| formula | space group | case | theory | remark | result | lab value |
|---|---|---|---|---|---|---|
| hexagonal triiron aluminide | P6₃/mmc | (0001)-oriented surface, film thickness 10.3 Å | HSE06 | - | WF 4.64 eV | - |
| RhNi3 | Pm-3m | - | PBEsol+DMFT | - | largest long-lived d-shell local moment in the paramagnetic state 0.247 Bohr magnetons; largest instantaneous d-electron local moment 1.223 Bohr magnetons; quasi-particle mass in units of the bare band mass 1.779 | - |
| kotulskite (palladium monotelluride) | P6₃/mmc | Br-on-Te substitution (Br_Te), site fraction 1/16 | optB88-vdW | doubtful: it includes the strain energy of another functional's geometry | substitution energy -0.05 eV | - |
| cubic Rb₂MnHgCl₆ | Fm3̄m | - | r2SCAN+rVV10 | not the ground state; doubtful | mh* (harmonic average over directions) 0.551 m0 | - |
| trigonal CsPbBiCl₆ | P312 | neutral interstitial Cl (Clᵢ), 27-atom supercell, elemental reference states | r²SCAN | - | E_form 0.27 eV | - |
| orthorhombic Fe₂Co₅Si | Pbam | neutral antisite Co on the Si sublattice (Co_Si), supercell of 32 atoms | HSE06 | - | density of states within about 0.4 eV of the Fermi energy 0.219 states/eV per atom; spin polarisation near the Fermi level -0.34 %; total spin magnetic moment of the cell 60.88 Bohr magnetons; maximum spin magnetic moment on a single atom 3.248 Bohr magnetons | - |
| tetragonal La₃Ti₂N₆ | I4/mmm | - | SevenNet-0 (machine-learned potential) | - | frequency of the lowest Γ-point optical mode (negative values denote imaginary frequencies) 58.94 cm-1 | - |
| orthorhombic Zr₂Co₂Al | Immm | (100)-oriented surface, film thickness 6.0 Å | r²SCAN | - | density of states within about 0.2 eV of the Fermi energy 0.953 states/eV per atom | - |
| tetragonal Sc₄ZrN₄ | I4/m | (101)-oriented surface, film thickness 11.4 Å | r²SCAN | - | mean nearest-neighbour distance 2.131 Å; height difference between the highest and lowest nuclei in the film 10.36 Å; closest atom–atom distance 2.038 Å | - |
| Y2Zn2Al | - | (100) film, about 10 Å thick (on the ordered crystal's own axes) | GGA-PBEsol | - | cell length a 4.370 Å; length of lattice vector b 6.920 Å; mean nearest-neighbour distance 2.718 Å; separation of the outermost nuclei along the surface normal 8.932 Å | - |
| monoclinic Al₅SiAs₂Sb₄ | Cm | pair in the far arrangement | r²SCAN | - | cell length a 14.62 Å; length of lattice vector b 8.673 Å; lattice constant c 12.56 Å; shortest Si···Si pair distance d_min 5.990 Å | - |
| tetragonal BaCo₆As₄ | I4/mmm | - | r²SCAN | - | formation energy from the elements -0.28 eV per atom | - |
| tetragonal TaNbSn | I4mm | - | AM05 | - | density of states within about 0.4 eV of the Fermi energy 0.539 states/eV per atom | - |
| hexagonal Mg₂Ge₃O₈ | P6₃mc | - | GGA-PBEsol | - | VRH shear modulus G 71.70 GPa; E_Hill 185.9 GPa; c11 323.1 GPa; c12 126.4 GPa | - |
| tetragonal InGaAl₂P₄ | I4̄2m | (100)-oriented surface, film thickness 11.1 Å | HSE06 | - | ionization potential (IP) 5.79 eV | - |
| triclinic Ba₅Bi₂P | P1̄ | Se-on-P substitution (Se_P), site fraction 1/4 | BEEF-vdW | - | density of states within about 0.4 eV of the Fermi energy 0.647 states/eV per atom | - |
| monoclinic SrMg₆La₅ | C2/m | neutral Mg-site vacancy (V_Mg) (next to 6 La, 6 Mg and 2 Sr), supercell of 24 atoms | r²SCAN | doubtful: the result may have an error that comes from the set-up or the analysis | mean outward relaxation of the nearest neighbours around the defect 0.003 Å | - |
| TiPt₈ | - | (100)-oriented slab, thickness of about 8 Å, with substitution of the outermost Pt by Rh | HSE06 | - | WF 4.18 eV | - |
| hexagonal Ti₄InGeN₂ | P6̄m2 | - | PET-OMAD-S (machine-learned potential) | - | c44 103.6 GPa; ν (Hill average) 0.251; longitudinal acoustic velocity (polycrystalline average) 6.463 km/s; polycrystalline transverse sound velocity 3.725 km/s; elastic Debye temperature θD 520.7 K | - |
| Zn2SiO4 | I-42d | Pt substituting for Zn, 1 in 8 | r²SCAN | - | substitution energy 5.42 eV | - |
| AgAu3Cu2Sn2 | Pm | - | r2SCAN+D3(BJ) | - | density of states within about 0.4 eV of the Fermi energy 0.319 states/eV per atom | - |
| Ga2BP3 | Cm | (010) surface, 10.9 Å film | LDA | doubtful: it includes the strain energy of another functional's geometry | E_surf 1.07 J/m² | - |
| Sc3Ga | Pm-3m | (311) surface, 7.8 Å film | GGA-PBEsol | - | WF 3.39 eV | - |
| BaZrAs2O8 | P-3 | Sn substituting for As, 1 in 6 | HSE06 | doubtful | calculated widest band gap in the vicinity of the Fermi level 2.951 eV | - |
| TaMnTe₂ | - | neutral Mn-site vacancy (V_Mn) in a sheet, supercell of 32 atoms | HSEsol | doubtful: the k-mesh, or the interpolation on it, may be too coarse | total spin magnetic moment of the cell 17 Bohr magnetons | - |
| ZnO | R3m | (11-20) surface, 8.1 Å film | r²SCAN | - | CBM depth below vacuum 4.41 eV | ZnO (P63mc): electron affinity 4.38 eV ((11-20) face) |
| tetragonal Y₂Ir₅P₂ | P4/mmm | neutral Ir-site vacancy (V_Ir) (12-fold site), 36-atom supercell, elemental reference states | r²SCAN | - | E_form 1.76 eV | - |
| triclinic Rh₂NiSe₆ | P1̄ | - | GGA-PBEsol | - | density of states within about 0.4 eV of the Fermi energy 0.424 states/eV per atom | - |
| orthorhombic ZnAlGaSe₂S₂ | P222 | - | GGA-PBEsol | - | ρ_calc 4.193 g/cm³; mean nearest-neighbour distance 2.345 Å; cell length a 5.286 Å; length of lattice vector b 5.292 Å; lattice constant c 10.88 Å; average bond length from Ga to its 4 closest atoms 2.360 Å | - |
| tetragonal Al₂PAs | I4̄2d | - | HLE16 | - | mh* (harmonic average over directions) 0.356 m0 | - |
| tetragonal magnesium acetylide | P4₂/mnm | (100)-oriented surface, film thickness 3.9 Å | r²SCAN | - | ionization potential (IP) 6.92 eV | - |
| rhombohedral AgZn₅Ga₄ | R3̄m | neutral N interstitial (Nᵢ), 40-atom supercell, elemental reference states | PET-MAD-S 1.6 (machine-learned potential) | - | E_form 0.63 eV | - |